Task: estimate the SevenNet-l3i5 (machine-learned potential) result for KNaBi2Hf4O12 (space group Pmm2).
Answer: formation energy per atom -2.69 eV per atom

Q: What does PET-OMAD-S (machine-learned potential) give for 2H-tantalum disulfide (remark: doubtful: it includes the strain energy of another functional's geometry)?
A: The formation energy per atom is -1.12 eV per atom.
Measurements on it find a formation enthalpy of -1.223 eV/atom (powder, Kubaschewski's thermochemical tables).

Task: estimate the PBE+D3(BJ) result for TiSTe (space group P3m1).
Answer: formation energy per atom -1.08 eV per atom

Q: What does PBEsol give for TaSiC2 (space group R3m)?
A: The formation energy per atom is 0.11 eV per atom.